DFT results

Within LAK, half-Heusler MgAuSn (space group No. 216) is found to have a calculated band-gap energy of 0.0 eV. As measured, bulk InN (zincblende, F-43m) has a band gap of 0.61 eV (direct). Within revTPSS, the (1 1 0) surface of cubic InN (14.1 Å film) is found to have a calculated band-gap energy of 0.3 eV. As measured, bulk WP (Pnma) has a band gap of 0 eV (a metal, no gap). Within PBEsol, the (0 0 1) surface of MnP-type WP (9.3 Å film) is found to have a calculated band-gap energy of 0.0 eV. Within PBE0, Bi4Sb4SeSTe10 (space group P1) is found to have a calculated band-gap energy of 1.0 eV. Measurements on bulk HfS2 (P-3m1) find a band gap of 1.96 eV. A sheet of 1T-HfS₂ (4 layers) was studied in HSE06, where its calculated band-gap energy equals 1.9 eV. Within HSEsol, the (11-20) surface of Al3InAsSb3 (space group R3m) (4.3 Å film) is found to have a calculated band-gap energy of 1.4 eV. BaCaCu₄O₄ (space group No. 119) was studied in PBE, where its calculated band-gap energy equals 1.6 eV. The (10-10) surface of ZrTi2N3 (space group P-3m1) (10.6 Å film) was studied in WC, where its calculated band-gap energy equals 0.0 eV.